DFT results

At the DFT-r2SCAN level, AgNbO3 (Pm-3m) shows a calculated minimum direct band gap of 1.99 eV. Measurements on AgNbO3 (Pbcm) find a band gap of 2.8 eV (polycrystal, UV-vis absorption).